Calculated properties

sodium copper oxide (Na₂CuO₂) (space group Immm), (010) slab, 4.5-Å-thick slab by r²SCAN (remark: doubtful: it includes the strain energy of another functional's geometry) → surface energy per unit area 0.68 J m-2
AlGa₂P₂Sb (space group P3m1), (112̄0) slab, 4.1-Å-thick slab by PET-MAD-S 1.6 (machine-learned potential) → surface energy per unit area 0.57 J m-2
barium titanium tantalum oxide (Ba₂TiTaO₆) (space group P4/mmm), neutral Ba vacancy, pure-element reservoirs, 30-atom supercell by BLYP (remark: doubtful: it includes the strain energy of another functional's geometry) → formation energy 2.74 eV
Al₅P₃As₂ (space group R3m), (112̄0) slab, 5.9-Å-thick slab by GGA-PBE → calculated direct band gap 0.383 eV
LiInO2 (space group I41/amd) by SevenNet-l3i5 (machine-learned potential) → atomic volume 11.4 Å3/atom
strontium sulfide (SrS₂) (space group I4/mcm), neutral S vacancy, simulation box of 24 atoms by LDA → calculated largest energy gap near the Fermi level 1.369 eV, calculated E_LUMO − E_HOMO 1.369 eV; vs experimental value: SrS2 (C2/c): band gap = 2.47 eV (nanostructure, diffuse reflectance)
RhIrSr₂Ba₂O₈ (space group Amm2) by LDA → calculated bandgap 0.00 eV
ZnGeN₂ (space group R3m), (112̄0) slab, 9.7-Å-thick slab by r²SCAN → ionization potential 5.42 eV
PdNiGeSi (space group Pmn21), Al substituting for Ge, 1 in 8 by GGA-PBEsol → cell parameter a 3.414 Å, b 5.475 Å, c-axis length 5.934 Å, average of the 8 shortest interatomic distances from the doping site 2.571 Å, lattice volume change on a per-atom basis -0.213 %
Au, Pd at a substitutional site, 1 out of 27 by GGA-PBEsol → cell parameter a 4.095 Å, average of the 12 shortest interatomic distances from the doping site 2.878 Å, lattice volume change on a per-atom basis -0.640 %
vanadium tantalum molybdenum carbide (V₂TaMoC₄) (space group C2/m), (010) slab, 7.5-Å-thick slab by r²SCAN → density of states N(E) averaged over approximately E_F ± 0.2 eV 0.566 states/eV per atom
TaNbGa6 (space group Cmme), (110) surface, 6.9 Å film by GGA-PBE → mean nearest-neighbor separation 2.647 Å, slab thickness d between the centres of the outermost atoms 5.316 Å, shortest interatomic distance 2.595 Å
rubidium cesium platinum iodide (RbCsPtI₆) (space group F4̄3m), Ba replacing Rb, 1 out of 4 by GGA-PBEsol → cell parameter a 11.12 Å, average of the 12 shortest interatomic distances from the doping site 3.808 Å, lattice volume change on a per-atom basis -2.529 %
gallium antimonide (GaSb), (110) slab, 6.5-Å-thick slab by GGA-PBE (remark: doubtful: it includes the strain energy of another functional's geometry) → surface energy per unit area 0.49 J m-2
lithium nickel oxide (LiNiO₂) (space group I4₁/amd), Mg replacing Li, 1 out of 8 by r²SCAN → density of states N(E) averaged over approximately E_F ± 0.4 eV 0.292 states/eV per atom
potassium oxide (K₂O) (space group P3̄), (0001) slab, 18.1-Å-thick slab by GGA-PBE → surface energy per unit area 0.11 J m-2